Computed values

| crystal | space group | case | lab value | functional | average volume per atom [Å^3/atom] |
|---|---|---|---|---|---|
| TiMoSe4 | Pmma | at 3 GPa | - | PBE+D3(BJ) | 19.2 |
| gray selenium (Se) | - | - | volume = 26.10 Å³/atom (diffraction) | PBE+D4 | 24.3 |
| HfZrO4 | P2_1 | - | - | PET-MAD-S 1.6 (machine-learned potential) | 11.7 |
| VTaHfC3 | P3m1 | - | - | PET-OMat-S (machine-learned potential) | 10.9 |
| Pr2FeS4 | R-3m | - | - | DFT (PBE) | 25.9 |
| GaInAsN | Pmm2 | - | - | PET-OMat-S (machine-learned potential) | 19.5 |
| Rb2WCl6 | Fm-3m | at 0.5 GPa | Rb2WCl6 (Fm-3m) at ambient pressure: volume = 27.42 Å³/atom (293 K, diffraction) | DFT (PBE) | 28.3 |
| InAl2P2As | P3m1 | - | - | TPSS | 23.3 |
| Si7C | Amm2 | -2.4% biaxial strain in the (001) plane | - | PET-OMat-S (machine-learned potential) | 17.1 |
| In2PAs | R3m | - | - | GFN1-xTB (tight binding) | 27.3 |
| YNbO4 | I-4m2 | +2% uniaxial strain along [110] | unstrained YNbO4 (C2/c): volume = 12.36 Å³/atom (diffraction) | DFT (PBEsol) | 14.6 |
| ZrTi5 | P-6m2 | at 10 GPa | - | MACE-MPA-0 (machine-learned potential) | 17.0 |
| WMoO5 | Amm2 | -0.5% biaxial strain in the (100) plane | - | MACE-MPA-0 (machine-learned potential) | 14.2 |
| W4SSe7 | Pm | +1% biaxial strain in the (001) plane | - | GFN1-xTB (tight binding) | 18.9 |
| GaAlAsBi | I2_12_12_1 | - | - | DFT-LDA | 26.1 |
| Sc3InN4 | Pm-3m | -0.8% biaxial strain in the (001) plane | - | WC | 11.5 |